When CdPb3TeSe3 (Cm, #8) is calculated with DFT (PBE), the average volume per atom is 31.2 Å³/atom.
We ran DFT (PBE) on AlTaO4 (aluminum tantalum oxide) (C2/m, #12) and found that its average volume per atom is 12.1 Å³/atom. In the lab, it shows a volume of 11.73 Å³/atom (diffraction).
When ordered In0.4Al0.6P0.6As0.4 (R3m, #160) is calculated with DFT (PBEsol), the average volume per atom is 23.3 Å³/atom.
We ran r2SCAN meta-GGA on cinnabar-type HgTe and found that its average volume per atom is 32.8 Å³/atom. As measured, HgTe (F-43m) has a volume of 33.85 Å³/atom (diffraction).
We ran r2SCAN+rVV10 on L21 TmAu2In and found that its average volume per atom is 20.5 Å³/atom. When TmAu2In (Fm-3m) is measured, the volume is 20.14 Å³/atom (diffraction).
We ran r2SCAN meta-GGA on cotunnite (PbCl2) (+2.25% biaxial strain in the (010) plane) and found that its average volume per atom is 27.3 Å³/atom. When unstrained PbCl2 (Pnma) is measured, the volume is 25.91 Å³/atom (diffraction).
We ran DFT (PBEsol) on ordered Zr0.5Ti0.5Se2 (P-4m2, #115) and found that its average volume per atom is 21.9 Å³/atom. Experimentally, Zr0.5Ti0.5Se2 (P2/m) has a volume of 23.13 Å³/atom (diffraction).
We ran DFT (PBE) on Zr3Mo3Bi2 intermetallic (R32, #155) and found that its average volume per atom is 19.9 Å³/atom.